pyrite-type PdAs2, substitutional Se on the As site, 1 out of 16; r2SCAN; lattice constant a 6.040 Å; mean distance from the doped site to its 4 nearest neighbours 2.530 Å; change in volume per atom 0.599 %
defect chalcopyrite Ga2HgS4 (I-4), substitutional Al on the Hg site, 1 out of 5; r2SCAN; substitution energy -0.84 eV
monoclinic ZrHfP2Cl2 (Pm); HSE06@PBE; calculated smallest direct gap 2.593 eV
beta-Si3N4 (P63/m), C substituting for N (site 1 of 2), 1 in 16; r2SCAN; net spin moment of the cell 1 μB; largest spin moment on one atom 0.398 μB
AgGaTe2 (I-42d); SevenNet-l3i5 (machine-learned potential); bulk modulus 38 GPa [observed: bulk modulus 41.2 GPa (by x-ray diffraction under pressure, on a powder)]
Pr (P63/mmc); PBEsol; lattice constant c 5.462 Å; density 10.20 g/cm³ [observed: Pr (α, hexagonal, P63/mmc): density 6.773 g/cm³ (293 K)]
Cd3Hg2Te5 (I-4m2); PBE; lattice constant a 4.696 Å; lattice constant c 33.10 Å
rhombohedral AlScY2N4 (R3m), neutral vacant N site (site 1 of 8), 48-atom host supercell; PBE; mean outward shift of the defect site's first shell of neighbours 0.067 Å; largest shift of a host atom 0.068 Å
monoclinic SnVSe4 (P2/m), 2D form, number of layers: 2; rev-vdW-DF2; density of states within about 0.2 eV of the Fermi level 0.443 states/eV per atom; spin polarisation near the Fermi level 1.46 %; largest spin moment on one atom 0.363 μB
CdI2-type HfSe2, neutral vacant Hf site, 27-atom host supercell; PBE+D3(BJ); mean outward shift of the defect site's first shell of neighbours 0.064 Å; largest shift of a host atom 0.067 Å
orthorhombic PdPtGeSi (010) surface (Pmc21), 6.2 Å slab; r2SCAN; density of states within about 0.2 eV of the Fermi level 0.498 states/eV per atom
AlVSe4 (P2/m); PET-OMat-S (machine-learned potential) (remark: doubtful: it includes the strain energy of another functional's geometry); formation energy -0.58 eV per atom
CuAl3 (P-3m1); PBEsol; density of states within about 0.4 eV of the Fermi level 0.335 states/eV per atom
In4Al2B2Sb3As5 (Amm2); LDA; calculated band gap 0.00 eV
trigonal Ga4TeSe3 (P3m1); HSE06@PBE; calculated widest gap near the Fermi level 1.222 eV; calculated gap between filled and empty levels 1.222 eV
Sb4SeS5, 2D form; r2SCAN (remark: doubtful: it includes the strain energy of another functional's geometry); energy of mixing from Sb2S3 and Sb2Se3 as such sheets 1.855 meV/atom
NiCo2S4 (I41/amd), neutral Ni-on-S antisite, 28-atom cell; PBEsol; density of states within about 0.4 eV of the Fermi level 0.683 states/eV per atom; spin polarisation near the Fermi level -6.83 %
omega-Ti (0001) surface, 9.3 Å slab; PBEsol; mean distance to the nearest neighbour 2.615 Å; distance between the film's outermost nuclei 8.084 Å; shortest distance between two atoms 2.607 Å
Hf2Ta3 (C2/m), (100) surface, 6.9 Å film; rev-vdW-DF2; calculated band gap 0.00 eV
TaWS3Se (P3m1), neutral W vacancy, 24-atom cell; r2SCAN+D3(BJ); density of states within about 0.4 eV of the Fermi level 0.572 states/eV per atom
trigonal CuScS2 (P3m1), neutral vacant S site (3-fold site), 36-atom supercell, referenced to the pure elements; PW91 (remark: doubtful: it includes the strain energy of another functional's geometry); formation energy 2.81 eV
monoclinic In4Se3S (Cm); HSE06@PBE; calculated smallest direct gap 1.144 eV
Sr2MnO4 (I4/mmm), (001) surface, 18.8 Å film; r2SCAN (remark: not the ground state); ionization potential 3.83 eV
MnNiTi2O6 (R3), Ga substituting for Ti (site 1 of 2), 1 in 8; MS2 (remark: not the ground state); net spin moment of the cell 27 μB; largest spin moment on one atom 4.316 μB